First-principles data

GLLB-SC run on ordered In₀.₁₂₅Al₀.₈₇₅N (Cmmm) finished: effective mass of electrons = 0.37 mₑ
GGA-PBEsol run on TaTi₃Si₄ (Pmmm) finished: lattice constant a = 3.554 Å, lattice parameter b = 4.314 Å, unit-cell edge length c = 7.557 Å, density ρ = 6.261 g/cm³, mean nearest-neighbor separation = 2.586 Å, distance from silicon to the closest atom in its first coordination shell = 2.567 Å
GFN1-xTB (tight binding) run on InGaAlP₃ (Imm2) finished: atomic volume = 23.1 Å^3/atom
PBE+D3(BJ) run on VSn2S6 (P-3m1), -3% uniaxial strain along [11-20] finished: total magnetic moment per atom = 0.11 μB/atom
GGA-PBE run on ZrMoN₂ (R-3m), +1.5% biaxial strain in the (10-10) plane finished: DOS within ~0.2 eV of E_F = 0.550 states/eV per atom, ⟨v_F⟩ = 4.704 10⁵ m/s, average in-plane stress (σ_xx + σ_yy)/2 (tensile > 0) = 5.326 GPa
GGA-PBEsol run on AuAl (Cmmm) finished: DOS within ~0.2 eV of E_F = 0.221 states/eV per atom, ⟨v_F⟩ = 12.17 10⁵ m/s
rVV10 run on ordered W₀.₂₅Mo₀.₇₅O₃ (Pm) finished: lattice constant a = 3.907 Å, lattice parameter b = 3.731 Å, unit-cell edge length c = 14.15 Å, density ρ = 5.343 g/cm³, mean nearest-neighbor separation = 1.784 Å, conventional-cell β = 90.08 degrees
GGA-PBEsol run on Bi₃SbTe₆, 2D sheet, +1% biaxial strain in its plane finished: mean nearest-neighbor separation = 3.051 Å, separation of the outermost nuclei along the surface normal = 7.409 Å, distance from antimony to the closest atom in its first coordination shell = 2.958 Å, largest Sb–ligand distance in the first coordination shell = 3.199 Å
PBEsol+D3 run on MgZnO2 (I41/amd), +1% uniaxial strain along [100] finished: strain-induced change in total energy = 1.457 meV atom⁻¹, σ (uniaxial, tension positive) = 2.492 GPa
GGA-PBE run on VW₄N₅ (P-6m2), -2.25% biaxial strain in the (0001) plane, other dimensions held finished: DOS within ~0.2 eV of E_F = 0.436 states/eV per atom, strain-induced change in total energy = 27.91 meV atom⁻¹, average in-plane stress (σ_xx + σ_yy)/2 (tensile > 0) = -20.69 GPa
GGA-PBEsol run on GaScInN₃ (Imm2) finished: orientationally averaged effective hole mass (harmonic average) = 0.461 mₑ
SCAN run on PbSrZr₂O₆ (P4/mmm), on the lattice of PbSrTi2O6 (remark: doubtful) finished: orientationally averaged effective hole mass (harmonic average) = 0.673 mₑ
GFN1-xTB (tight binding) run on SnSi₂ (Imma), +1.5% shear strain between [100] and [001] finished: strain-induced change in total energy = 0.734 meV atom⁻¹, shear stress σ_s = 0.631 GPa
r²SCAN run on CdGaAlSe4 (I-4), on the lattice of ZnGaAlSe4 (remark: without LO-TO splitting) finished: highest phonon wavenumber at q = 0 (without LO–TO splitting) = 399 cm⁻¹
GGA-PBEsol run on ordered In₀.₂₅Al₀.₇₅N (P3m1), -2.4% uniaxial strain along [0001] finished: mean transverse strain ε_trans = 0.625 %
SevenNet-l3i5 (machine-learned potential) run on ordered Ge₀.₅Si₀.₅O₂ (Cmmm) finished: bulk modulus = 241 GPa
GGA-PBEsol run on tetragonal dimanganese antimonide (remark: not the ground state) finished: theoretical energy band gap = 0.00 eV
PBE+D3(BJ) run on ordered MoS₀.₇₅Se₁.₂₅ (P3m1), -0.8% biaxial strain in the (0001) plane finished: lattice constant a = 3.203 Å, unit-cell edge length c = 25.05 Å, density ρ = 6.528 g/cm³, mean nearest-neighbor separation = 2.460 Å, distance from molybdenum to the closest atom in its first coordination shell = 2.402 Å, largest Mo–ligand distance in the first coordination shell = 2.522 Å
PET-OMAD-S (machine-learned potential) run on rock-salt RbH (Fm-3m) finished: G_VRH = 9.05 GPa, E_VRH = 22.69 GPa, C11 = 30.86 GPa, C12 = 7.51 GPa, C44 = 7.63 GPa, Poisson's ratio ν_H in the Hill approximation = 0.253
DFT-LDA run on RbInSiO₄ (P6₃) (remark: doubtful: it includes the strain energy of another functional's geometry) finished: formation energy from the elements = -2.41 eV atom⁻¹
MACE-MPA-0 (machine-learned potential) run on Ba₃HfZrSnO₉ (Amm2) finished: atomic volume = 15.0 Å^3/atom
GFN1-xTB (tight binding) run on fcc copper, +3% biaxial strain in the (110) plane finished: atomic volume = 14.4 Å^3/atom [observed: unstrained Cu (Fm-3m): volume 11.81 Å³/atom (diffraction)]
GGA-PBE run on ordered Ba₀.₅Ca₀.₅TiO₃ (I-42m) (remark: doubtful: it includes the strain energy of another functional's geometry) finished: formation energy from the elements = -3.04 eV atom⁻¹
PW91 run on tetrairon nitride (Fe₄N) (Pm-3m) (remark: doubtful: it includes the strain energy of another functional's geometry) finished: formation energy from the elements = 0.07 eV atom⁻¹ [observed: formation enthalpy -10.5 kJ/mol (γ')]